Calculated properties

| compound | space group | system | lab value | functional | V/N [Å³/atom] |
|---|---|---|---|---|---|
| Hf2Pd | I4/mmm | - | volume 19.48 Å³/atom (diffraction) | PET-OMat-S (machine-learned potential) | 20 |
| SnGe7O8 | Cm, monoclinic | - | - | rVV10 | 17 |
| GaBP2 | P3m1, trigonal | +2% [0001] uniaxial strain | - | PET-MAD-S 1.6 (machine-learned potential) | 16 |
| MnFePtNi9 | Amm2, orthorhombic | - | - | PET-OMat-S (machine-learned potential) | 11 |